Within DFT-r2SCAN, MoN (Pnma, orthorhombic) (-0.8% uniaxial strain along [001]) is found to have a cell volume per atom of 10.1 Å3/atom. In experiments on unstrained MoN (P63mc), the volume is 10.01 Å³/atom (diffraction).

Within DFT-PBEsol, BaCd₂P₂ (P-3m1, trigonal) (+1.5% biaxial strain in the (11-20) plane) is found to have a cell volume per atom of 25.3 Å3/atom.

Within DFT-PBEsol, GaMn₅ (Cmmm, orthorhombic) (-0.5% biaxial strain in the (001) plane) is found to have a cell volume per atom of 11.0 Å3/atom.

Hf₄MoSi₃ (I4/mcm, tetragonal) (-0.8% biaxial strain in the (110) plane) was studied in DFT-PBEsol, where its cell volume per atom equals 16.8 Å3/atom.

Within DFT-PBEsol, Nb₂O₆Pb (Pmma, orthorhombic) is found to have a cell volume per atom of 14.2 Å3/atom. In the lab, Nb2O6Pb (R3m) shows a volume of 13.62 Å³/atom (diffraction).

Within GAM, CaKO₆Ti₂ (P4/mmm, tetragonal) is found to have a cell volume per atom of 12.2 Å3/atom.

Within DFT-PBEsol, A15 AuNb₃ (-1.2% biaxial strain in the (001) plane) is found to have a cell volume per atom of 17.0 Å3/atom. Experimentally, unstrained AuNb3 (Pm-3n) has a volume of 17.73 Å³/atom (diffraction).

Within DFT-PBEsol, AgBPt (P-3m1, trigonal) (-2% uniaxial strain along [11-20]) is found to have a cell volume per atom of 13.0 Å3/atom.

BInN₂ (P3m1, trigonal) was studied in DFT-r2SCAN, where its cell volume per atom equals 10.5 Å3/atom.

Within DFT-r2SCAN, BeCd₆S₂Te₈Zn₃ (P1, triclinic) is found to have a cell volume per atom of 29.5 Å3/atom.

Within DFT-r2SCAN, C₂Mo₂N₄Nb₃V (Cm, monoclinic) is found to have a cell volume per atom of 10.4 Å3/atom.

CoNiPdSi₆ (Imm2, orthorhombic) was studied in DFT-r2SCAN, where its cell volume per atom equals 13.6 Å3/atom.